First-principles data

MgLa2Te4 (Fd-3m) / HSE06 / calculated energy band gap 1.29 eV
TmCuSi (P63/mmc) / r²SCAN / V/N 17.7 Å³ per atom; vs measured: volume = 17.69 Å³/atom (diffraction)